We ran DFT-PBE on tetragonal O<sub>6</sub>RuSr<sub>2</sub>Ti (No. 87) and found that its lattice constant a is 5.573 Å, its lattice parameter c is 7.921 Å, its density is 5.673 g cm⁻³, its mean nearest-neighbour distance is 2.111 Å, its shortest bond length from Ti to its first coordination sphere is 1.967 Å and its maximum first-shell bond length around titanium is 1.969 Å.

We ran DFT-PBEsol on cubic Co<sub>7</sub>Ge<sub>6</sub>Ti<sub>4</sub> (No. 229) (at p = 8 GPa) and found that its lattice constant a is 7.465 Å, its density is 8.302 g cm⁻³, its mean nearest-neighbour distance is 2.403 Å, its shortest bond length from Ti to its first coordination sphere is 2.639 Å, its maximum first-shell bond length around titanium is 2.679 Å and its ΔV/V is -3.717 %.

When monoclinic Al<sub>2</sub>AsP (No. 6) (-0.8% strain applied along the [010] axis) is calculated with DFT-PBE, the lattice constant a is 6.895 Å, the unit cell dimension b is 3.940 Å, the lattice parameter c is 9.743 Å, the density is 3.008 g cm⁻³, the mean nearest-neighbour distance is 2.412 Å and the shortest bond length from As to its first coordination sphere is 2.444 Å.

We ran DFT-PBEsol on orthorhombic AlIn<sub>3</sub>N<sub>6</sub>Sc<sub>2</sub> (No. 38) (+1.5% strain applied along the [010] axis) and found that its lattice constant a is 4.512 Å, its unit cell dimension b is 4.621 Å, its lattice parameter c is 13.37 Å, its density is 6.500 g cm⁻³, its mean nearest-neighbour distance is 2.161 Å and its shortest bond length from In to its first coordination sphere is 2.222 Å.

When trigonal ordered MoS0.25Se0.25Te1.5 (P3m1) (uniaxial [11-20] strain of +2.25%) is calculated with rev-vdW-DF2, the lattice constant a is 3.465 Å, the lattice parameter c is 27.30 Å, the density is 7.279 g cm⁻³, the mean nearest-neighbour distance is 2.647 Å, the shortest bond length from Se to its first coordination sphere is 2.562 Å and the maximum first-shell bond length around selenium is 2.580 Å.

We ran DFT-PBEsol on orthorhombic Si<sub>4</sub>TaTi<sub>2</sub>W (No. 25) (-2% (100) biaxial strain) and found that its lattice constant a is 3.090 Å, its unit cell dimension b is 7.899 Å, its lattice parameter c is 4.801 Å, its density is 8.118 g cm⁻³, its mean nearest-neighbour distance is 2.590 Å and its shortest bond length from Ti to its first coordination sphere is 2.579 Å.

When Cr6PAs3 (Cmc21) is calculated with DFT-PBE, the lattice constant a is 3.511 Å, the unit cell dimension b is 12.89 Å and the lattice parameter c is 12.43 Å.

When a sheet of HfZrO3Te (-1% uniaxial strain along a shortest lattice vector) is calculated with DFT-PBEsol, the lattice constant a is 3.180 Å, the unit cell dimension b is 3.985 Å, the mean nearest-neighbour distance is 2.167 Å, the thickness t measured between outermost atomic centres is 5.744 Å, the shortest bond length from Zr to its first coordination sphere is 2.098 Å and the maximum first-shell bond length around zirconium is 2.279 Å.

We ran DFT (r2SCAN) on monoclinic C<sub>5</sub>Ge<sub>6</sub>Si (No. 8) and found that its lattice constant a is 11.82 Å, its unit cell dimension b is 3.103 Å, its lattice parameter c is 9.603 Å, its density is 5.433 g cm⁻³, its mean nearest-neighbour distance is 1.907 Å and its β (conventional cell) is 114.6 degrees.

We ran DFT-PBEsol on tetragonal As<sub>2</sub>In<sub>6</sub>P<sub>3</sub>Sb (No. 115) (-2.4% strain applied along the [110] axis) and found that its lattice constant a is 4.253 Å, its lattice parameter c is 18.31 Å, its density is 5.284 g cm⁻³, its mean nearest-neighbour distance is 2.593 Å, its shortest bond length from In to its first coordination sphere is 2.567 Å and its maximum first-shell bond length around indium is 2.761 Å.

We ran DFT-PBE on tetragonal Co<sub>3</sub>Ni<sub>2</sub>Si<sub>10</sub> (No. 139) (-1.6% (110) biaxial strain) and found that its lattice constant a is 3.808 Å, its lattice parameter c is 26.48 Å, its density is 4.978 g cm⁻³, its mean nearest-neighbour distance is 2.307 Å, its shortest bond length from Co to its first coordination sphere is 2.293 Å and its maximum first-shell bond length around cobalt is 2.327 Å.

We ran DFT-PBE on tetragonal Co<sub>4</sub>Si<sub>16</sub>Sm<sub>3</sub> (No. 139) and found that its lattice constant a is 5.908 Å and its lattice parameter c is 21.35 Å.

We ran DFT-PBEsol on MgCd2ZnSe4 (Amm2) (-2.4% uniaxial strain along [100]) and found that its lattice constant a is 4.094 Å, its unit cell dimension b is 8.410 Å, its lattice parameter c is 12.05 Å, its density is 5.044 g cm⁻³, its mean nearest-neighbour distance is 2.517 Å and its shortest bond length from Cd to its first coordination sphere is 2.609 Å.

We ran DFT-PBE on tetragonal TlReS4 (I4_1/amd, no. 141) (under 1 GPa pressure) and found that its lattice constant a is 6.561 Å, its lattice parameter c is 16.52 Å, its density is 4.846 g cm⁻³, its mean nearest-neighbour distance is 2.337 Å, its shortest bond length from S to its first coordination sphere is 2.151 Å and its maximum first-shell bond length around sulfur is 2.151 Å.

When tetragonal O<sub>6</sub>Pb<sub>2</sub>TiZr (No. 107) (-0.8% (001) biaxial strain) is calculated with DFT-PBEsol, the lattice constant a is 5.624 Å, the lattice parameter c is 8.398 Å, the density is 8.120 g cm⁻³, the mean nearest-neighbour distance is 2.042 Å, the shortest bond length from Ti to its first coordination sphere is 1.823 Å and the maximum first-shell bond length around titanium is 2.240 Å.

We ran PBE+D3(BJ) on Sn3S5Se (P3m1) (+1.5% biaxial strain in the (0001) plane) and found that its lattice constant a is 3.752 Å, its lattice parameter c is 17.25 Å, its density is 4.702 g cm⁻³, its mean nearest-neighbour distance is 2.617 Å, its shortest bond length from Sn to its first coordination sphere is 2.604 Å and its maximum first-shell bond length around tin is 2.701 Å.

We ran DFT-PBEsol on cubic Cu<sub>4</sub>HN (No. 215) and found that its lattice constant a is 3.992 Å, its density is 7.025 g cm⁻³, its mean nearest-neighbour distance is 1.656 Å, its shortest bond length from N to its first coordination sphere is 1.838 Å and its maximum first-shell bond length around nitrogen is 1.838 Å.

When tetragonal AuCuSn (No. 139) is calculated with DFT-PBE, the lattice constant a is 4.166 Å, the lattice parameter c is 12.99 Å, the density is 11.18 g cm⁻³ and the mean nearest-neighbour distance is 2.716 Å.

When cubic Ba<sub>2</sub>NiO<sub>6</sub>Se (No. 225) is calculated with PBE+U, the lattice constant a is 8.029 Å.

As measured, HfO2 (P21/c) has a = 5.117, b = 5.175, c = 5.291 Å (on the paper's own axes) and a density of 10.3 g/cm³ (monoclinic, powder). We ran DFT-PBEsol on monoclinic HfO<sub>2</sub> and found that its lattice constant a is 5.078 Å, its unit cell dimension b is 5.157 Å, its lattice parameter c is 5.246 Å, its density is 10.32 g cm⁻³ and its β (conventional cell) is 99.65 degrees.

In the lab, B4Co2Mo (Immm) shows a = 3.013, b = 3.072, c = 12.524 Å (single crystal, 293 K, single-crystal X-ray diffraction, on the paper's own axes). When orthorhombic B<sub>4</sub>Co<sub>2</sub>Mo (No. 71) (+1.5% (010) biaxial strain) is calculated with DFT-PBEsol, the lattice constant a is 3.052 Å, the unit cell dimension b is 3.001 Å, the lattice parameter c is 12.55 Å, the density is 7.427 g cm⁻³, the mean nearest-neighbour distance is 1.951 Å and the shortest bond length from B to its first coordination sphere is 1.810 Å.

Experiment gives SeZn (F-43m) at ambient pressure a density of 5.263 g/cm³. Experiment gives SeZn (cubic, F-43m) at ambient pressure a = 5.67 Å. When SeZn (at p = 3 GPa) is calculated with DFT-PBE, the lattice constant a is 5.649 Å, the density is 5.319 g cm⁻³, the mean nearest-neighbour distance is 2.446 Å and the average nearest-neighbor distance at the 4-coordinate Se site is 2.446 Å.

We ran DFT (LDA) on orthorhombic B<sub>2</sub>CoFe<sub>3</sub> (No. 42) (-1.6% (010) biaxial strain) and found that its lattice constant a is 4.023 Å, its unit cell dimension b is 7.006 Å, its lattice parameter c is 6.889 Å, its density is 8.487 g cm⁻³, its mean nearest-neighbour distance is 2.068 Å and its shortest bond length from B to its first coordination sphere is 2.011 Å.

We ran DFT-PBE on trigonal Co<sub>3</sub>FeMnSi<sub>3</sub> (No. 162) and found that its lattice constant a is 6.735 Å and its lattice parameter c is 4.789 Å.